At the PET-OMat-S (machine-learned potential) level, UNi2B2C (I4/mmm) shows a volume per atom of 10.7 Å³ per atom.
According to DFT (PBEsol), Ta5C3P2 (R-3m) (+3% [0001] uniaxial strain) has a volume per atom of 12.8 Å³ per atom.
At the r²SCAN+rVV10 level, SrNi3O4 (Cmmm) shows a volume per atom of 12.7 Å³ per atom.
At the EAM (force field) level, Co3Ag4Cu (P2/m) (+1.5% isotropic strain within the (001) plane) shows a volume per atom of 14.7 Å³ per atom.
According to PET-OMat-S (machine-learned potential), MoAu3Ni (C2/c) has a volume per atom of 16.1 Å³ per atom.
At the r2SCAN meta-GGA level, CoCu3Sn4 (P-3m1) shows a volume per atom of 18.0 Å³ per atom.
At the DFT (PBEsol) level, Y2GaAl4Si (Amm2) (+1.5% biaxial strain in the (001) plane) shows a volume per atom of 18.8 Å³ per atom.
At the SevenNet-0 (machine-learned potential) level, VMo3 (Fm-3m) shows a volume per atom of 15.2 Å³ per atom.
At the PET-OMAD-S (machine-learned potential) level, LiMgBN2 (I-4m2) shows a volume per atom of 12.7 Å³ per atom.
At the DFT (PBEsol) level, Al3B2P3As2 (R3m) shows a volume per atom of 17.7 Å³ per atom.
According to WC, Pb3Si3N8 (P-6) has a volume per atom of 13.7 Å³ per atom.
According to DFT (PBEsol), SrNb2O6 (Pbcn) has a volume per atom of 13.3 Å³ per atom. Experimentally, SrNb2O6 (P21/c) has a volume of 13.18 Å³/atom (diffraction).
According to DFT (PBEsol), MnIrZn4 (C2/m) (+1.5% uniaxial strain along [100]) has a volume per atom of 13.4 Å³ per atom.
At the DFT-LDA level, NaIn2Br3 (Immm) shows a volume per atom of 30.2 Å³ per atom.
At the SG4 level, CuHg2AlSe4 (Cm) (-1% uniaxial strain along [001]) shows a volume per atom of 24.6 Å³ per atom.
According to MACE-MPA-0 (machine-learned potential), TiRh2Al5 (P2/m) has a volume per atom of 14.7 Å³ per atom.